First-principles data

With PET-OMat-S+D3(BJ) (machine-learned potential), we obtain for As1 Cl1 Mg2 [R3m] a C44 of 10.98 GPa and a Poisson's ratio (Hill) of 0.364.
Calculations on B1 Be2 F2 O3 Rb1 [R32] (lattice fixed to that of CsBe2BO3F2) with DFT (PBE) yield a calculated bandgap energy of 5.48 eV. As measured, unstrained B1 Be2 F2 O3 Rb1 (R32) has an optical gap of 7.75 eV (UV absorption edge).